First-principles data

cubic ordered In0.5Ga0.5Se [Fd-3m]
functional: PBEsol
volume: 22.3 Å³/atom

orthorhombic MoPbV2 [Ama2]
functional: SevenNet-0 (machine-learned potential)
frequency of the lowest Γ-point optical mode (negative values denote imaginary frequencies): 51.28 cm-1

tetragonal BaPtSi3 [I4mm], -4.5% biaxial strain in the (001) plane
functional: r2SCAN
frequency of the lowest Γ-point optical mode (negative values denote imaginary frequencies): 123.5 cm-1

trigonal Mo3S2Se4 [P3m1]
functional: HSE06+D3(BJ)
calculated bandgap: 0.93 eV

Ca2LaAgSe4 [Cmmm]
functional: PBEsol
remark: doubtful
m_h* (harmonic average over directions): 0.517 m_e

rhombohedral Be2S5Zn3 [R3m]
functional: HSE06
remark: doubtful: it includes the strain energy of another functional's geometry
formation energy: -0.98 eV/atom

tetragonal BHf4N4Sn [I4/m]
functional: r2SCAN
formation energy: -1.23 eV/atom

V5W3Pd4 [I4mm], I4mm order with 67% unlike pairs
functional: PBEsol
formation energy: -0.09 eV/atom

monoclinic lead pyrotantalate [C2/m]
functional: SCAN
calculated minimum direct band gap: 3.518 eV

trigonal Co3Mn2Zn [P-3m1]
functional: MACE-MPA-0 (machine-learned potential)
formation energy: -0.03 eV/atom

InAl5AsSb5 [P3m1]
functional: r2SCAN
ρ: 4.410 g/cc
average nearest-neighbour interatomic distance: 2.637 Å
a: 4.356 Å
cell length c: 21.39 Å
mean distance between the arsenic site and the 4 closest atoms: 2.574 Å

monoclinic LaRuSiSn [P2_1/m], on the lattice of LaRuGeSi
functional: LDA
mean density of states in a window of roughly ±0.2 eV centred on E_F: 0.395 states/eV per atom

tetragonal Ba2IrO4 [I4/mmm], -1% biaxial strain in the (001) plane
functional: HISS+SOC
calculated bandgap: 0.00 eV
experiment: Ba2IrO4 (I4/mmm): band gap = 0.11 eV (film, 295 K, optical absorption edge)

LaPd4Al3 [C2/m], +2% biaxial strain in the (0001) plane
functional: PBEsol
remark: doubtful: it relaxed to a cell whose proportions differ from the given one's by over 8%
mean density of states in a window of roughly ±0.2 eV centred on E_F: 0.511 states/eV per atom
strain energy per atom: 9.310 meV/atom
mean in-plane stress (negative in compression): 4.320 GPa

KBaAs [F-43m]
functional: PET-MAD-S 1.6+D3(BJ) (machine-learned potential)
modulus of rigidity (Hill average): 10.91 GPa
E_Hill: 28.47 GPa
second-order elastic constant C11: 46.33 GPa
second-order elastic constant C12: 13.17 GPa
second-order elastic constant C44: 8.20 GPa
VRH Poisson's ratio: 0.304

rhombohedral Ag3NbS3Se [R3m]
functional: PBEsol
Debye temperature derived from elastic moduli: 195.3 K

rhombohedral sodium trichloride [R-3m], +1% uniaxial strain along [1-100]
functional: PBEsol
volume: 29.3 Å³/atom

trigonal BiHKTl [P3m1]
functional: LDA
frequency of the lowest Γ-point optical mode (negative values denote imaginary frequencies): 94.79 cm-1

tetragonal CCoLa2Ni [P4/mmm]
functional: HSE06
second-order elastic constant C33: 324.4 GPa
second-order elastic constant C44: 9.60 GPa
VRH Poisson's ratio: 0.344

orthorhombic ordered Cd0.75Hg0.25S [Amm2], +1.5% biaxial strain in the (010) plane, other dimensions held
functional: v2-sregTM
photon energy at which the absorption coefficient reaches 10 μm⁻¹: 2.369 eV
reflectivity R(λ = 589 nm): 21.05 %
real part of the complex refractive index at 589 nm: 2.642
k at 589 nm: 0.349
real part of the complex refractive index at 193 nm: 2.154
k at 193 nm: 1.519

CrSe [P63/mmc]
functional: r2SCAN
mean density of states in a window of roughly ±0.2 eV centred on E_F: 0.357 states/eV per atom
spin polarization around the Fermi energy: 99.46 %
maximum local spin moment: 3.572 μB
experiment: ordered moment = 2.9 μB (powder, for Cr, in the basal plane, neutron diffraction)

tetragonal AgH3K [I4/mmm]
functional: HSEsol
remark: doubtful
average electron effective mass: 0.18 m_e

monoclinic Au2In6Pd [C2/m], Immm order
functional: r2SCAN
mean density of states in a window of roughly ±0.4 eV centred on E_F: 0.331 states/eV per atom

trigonal Co9CuSn2 [P-3m1]
functional: MACE-MPA-0 (machine-learned potential)
formation energy: 0.15 eV/atom